Calculated properties

1. Y2AuCu (Pmc21), on the lattice of La2AuCu: r2SCAN average DOS within approximately ±0.2 eV of the Fermi level 0.851 states/eV per atom
2. PO2 (P21/c): r²SCAN+D3(BJ) mass per unit volume 2.829 g/cc, ⟨d_NN⟩ 1.492 angstrom, a-axis length 6.029 angstrom, b-axis length 5.573 angstrom, c-axis length 4.701 angstrom, cell angle beta (conventional cell) 110.6 deg; vs lab value: PO2 (phase not stated): density 2.537 g/cm³ (single crystal, 295.8 K)
3. In4Ga2P5As (P3m1): r2SCAN volume per atom 24.3 A^3/atom
4. Zn3Ga2Se6 (R3): r2SCAN volume per atom 23.9 A^3/atom
5. NiSiP2 (R3m): PBEsol+DMFT maximum dynamically screened moment of a d shell in the paramagnetic state 0.074 Bohr magnetons, largest unscreened (instantaneous) d-shell local moment 1.016 Bohr magnetons, m*/m_band 1.203
6. BaCa3Rh6Cu2 (R3m): vdW-DF-cx calculated band gap 0.00 eV
7. Ga6PAs5 (C2): QSGW calculated E_g (direct) 1.881 eV
8. In3GaAl4SbAs7 (Pm), +2.4% biaxial strain in the (100) plane: HSE06 calculated band gap 0.73 eV
9. Ca2IrO4 (I4/mmm): PBEsol volume per atom 12.7 A^3/atom; vs lab value: Ca2IrO4 (P-62m): volume 11.70 Å³/atom (diffraction)
10. CO2 phase I, at 2 GPa: rVV10 volume per atom 12.4 A^3/atom; vs lab value: CO2 (Pa-3) at ambient pressure: volume 14.82 Å³/atom (150 K, diffraction)
11. ScRh4In3 (Pmmm), -1.5% uniaxial strain along [010]: MS-B86bl average DOS within approximately ±0.2 eV of the Fermi level 0.280 states/eV per atom
12. CsLaPbF6 (P321), P3 order with 40% unlike pairs: PET-MAD-S 1.6 (machine-learned potential) incompressibility 50 GPa
13. Pd5S5O3 (Cm), on the lattice of Ni5S5O3: HSE06 calculated band gap 0.00 eV
14. Al3Ga3N5As (P3m1): HSE06 average DOS within approximately ±0.4 eV of the Fermi level 0.083 states/eV per atom
15. Fe5WSi4 (P4/mmm): BLYP volume per atom 11.5 A^3/atom
16. HfIr5Al4 (P4/mmm): M06-SX calculated band gap 0.00 eV
17. KTaO3 (Pm-3m): BLYP Poisson's ratio from the Hill-averaged bulk and shear moduli 0.224, speed of sound (longitudinal, polycrystalline) 7.103 km s⁻¹, isotropic aggregate V_S 4.237 km s⁻¹, Θ_D (elastic) 588.5 K; vs lab value: Poisson's ratio 0.27, Debye temperature 594 K (cubic perovskite, from elastic constants)
18. Ba2FeCu3Ga10 (Cm), at 10 GPa: r2SCAN a-axis length 10.45 angstrom, b-axis length 6.903 angstrom, c-axis length 7.959 angstrom, mass per unit volume 7.610 g/cc, ⟨d_NN⟩ 2.451 angstrom, min. Cu–1NN distance 2.297 angstrom
19. Nb3Ru2Mo4 (P-3m1): PBEsol (remark: without LO-TO splitting) maximum zone-center phonon frequency (no LO-TO splitting) 242 1/cm
20. Ge3S5Te (P3m1): HSE06 average DOS within approximately ±0.2 eV of the Fermi level 0.183 states/eV per atom
21. CuSiF6 (P-31c): SevenNet-0 (machine-learned potential) heat of formation -2.45 eV/atom
22. Hf2ZrTiO8 (C2/m), +1.5% biaxial strain in the (001) plane: GW (G0W0 from HSE06) calculated band gap 4.60 eV
23. Ca4Au2O (P21/m): MACE-MPA-0 (machine-learned potential) heat of formation -1.30 eV/atom
24. KYbBr3 (Pm-3m), +1.5% biaxial strain in the (111) plane: ωB97X volume per atom 36.8 A^3/atom
25. C10H24As2O4 (C2/m): r²SCAN+D3(BJ) (remark: doubtful) CBM effective mass 1.61 m0
26. CaK2I4 (C2/m): WC (remark: doubtful) CBM effective mass 0.70 m0
27. PtZrSe3Te (Pm), +1.5% uniaxial strain along [001], other dimensions held: HSE06 (remark: doubtful) calculated band gap 0.31 eV
28. FePd2Ni5 (I4/mmm), at 6 GPa: PET-OMat-S (machine-learned potential) volume per atom 11.7 A^3/atom
29. beta-InSe, +1.2% shear strain between [1-100] and [11-20]: HSE06+D3 calculated E_g (direct) 1.270 eV, E_strain 0.334 meV atom⁻¹, shear stress τ 0.285 GPa; vs lab value: InSe (P63/mmc): band gap 1.34 eV (as the energy of the lowest free exciton, at 17 K, by optical absorption, on a single crystal)
30. C2GeSi (R3m): rev-vdW-DF2 volume per atom 12.1 A^3/atom
31. Ru2As3P (Pm), -2.4% biaxial strain in the (001) plane: HSE06 a-axis length 5.198 angstrom, b-axis length 2.867 angstrom, c-axis length 6.159 angstrom, mass per unit volume 8.285 g/cc, ⟨d_NN⟩ 2.356 angstrom, min. As–1NN distance 2.361 angstrom
32. CuAuBi2Te6 (Cm): HISS+SOC (remark: doubtful: the gap is so narrow that the bands may be crossed or inverted) calculated E_g (direct) 0.230 eV